How well do first-principles methods describe LuMnSi (Pnma)?

Volume. Calculations give 17.85 Å³/atom with r2SCAN meta-GGA, 17.37 Å³/atom with DFT (PBE) and 17.76 Å³/atom with r²SCAN+rVV10. Measurements give 17.65 Å³/atom (diffraction).

Debye temperature. Calculations give 365 K with r2SCAN meta-GGA. In the lab it is 333 K (polycrystal, calorimetric, T³ term below 10 K).